Simulation summary

Crystal & Symmetry & System & Method & Average volume per atom [A^3/atom] & experiment \\
\hline
Hf$_2$ZrTi$_6$CN$_2$ & Cm & - & GGA-PBEsol & 14.8 & - \\
Hf$_2$ZrVN$_4$ & P$\bar{6}$m2 & - & r²SCAN & 11.0 & - \\
FeNi3Al4 & P4/mmm & -1.2% biaxial strain in the (100) plane & r²SCAN & 11.6 & - \\
gamma-Si$_3$N$_4$ & Fd$\bar{3}$m & under uniaxial strain of +4.5% in the [111] direction & PET-OMat-S (machine-learned potential) & 8.8 & unstrained Si3N4 (P63/m): volume = 10.42 Å³/atom (diffraction) \\
LaAgSb$_2$ & P4/nmm & - & BLYP & 29.4 & - \\
Ag$_3$Mg$_2$BiO$_6$ & C2/m & - & MACE-MPA-0 (machine-learned potential) & 14.2 & - \\
Hf3NbCN3 & P3m1 & - & r²SCAN & 11.6 & - \\
CaLaPd$_2$As$_2$ & C2/m & - & r²SCAN & 21.9 & - \\
C11b Ti$_2$Pd & - & +0.75% isotropic strain within the (110) plane & r²SCAN & 16.1 & unstrained Ti2Pd (I4/mmm): volume = 16.00 Å³/atom (diffraction) \\
NaBiHf$_2$O$_6$ & Imm2 & - & GGA-PBEsol & 13.1 & - \\
Ag2ZnSnS4 & I-42m & - & SevenNet-0+D3(BJ) (machine-learned potential) & 22.6 & - \\
Sc3Sb2 & R-3m & - & MACE-MPA-0 (machine-learned potential) & 26.1 & - \\
TiNb$_5$ & C2/m & - & HISS & 17.7 & - \\
CuAu-ordered CuAlSe$_2$ & P$\bar{4}$m2 & under uniaxial strain of +0.8% in the [110] direction & LDA & 20.2 & unstrained CuAlSe2 (I-42d): volume = 21.54 Å³/atom (diffraction) \\
PdSe$_2$ & P2$_1$/c & +1% isotropic strain within the (001) plane & LDA & 19.8 & unstrained PdSe2 (Pbca): volume = 21.20 Å³/atom (diffraction) \\
K$_2$NaNbO$_8$ & I$\bar{4}$2m & - & r²SCAN & 13.9 & - \\